First-principles data

Compound	Space group	System	Method	Result	measured
S₂Se₂SnTi	P3m1, no. 156	under 6 GPa	r2SCAN+rVV10	min. optical phonon freq. at Γ (imag. as negative) 27.26 1/cm	-
HfSn2O6	Cm	-	r2SCAN meta-GGA	average nearest-neighbor distance at the 6-coordinate Sn site 2.073 angstrom	-
SiTiZn₂	P4/mmm, no. 123	-	DFT (PBEsol)	atomic volume 13.8 Å3/atom	-
Al₆As₅P	C222, no. 21	-	B1WC	calculated minimum vertical band gap 2.147 eV	-
CuPb2As3	Cc	-	DFT (PBEsol)	K0 55 GPa	-
Ba₃GeS₅	P4̄3m, no. 215	-	DD-RSH-CAM	calculated band gap 4.26 eV	Ba3GeS5 (orthorhombic, Pnma): band gap 3.0 eV (single crystal)
GaIn₃P₃Sb	Cm, no. 8	-	MACE-MPA-0 (machine-learned potential)	heat of formation -0.19 eV per atom	-
silica	P6₃22, no. 182	+2.4% uniaxial strain parallel to [0001]	PET-OMAD-S (machine-learned potential)	atomic volume 16.1 Å3/atom	unstrained SiO2 (P3221): volume 12.56 Å³/atom (298 K, diffraction)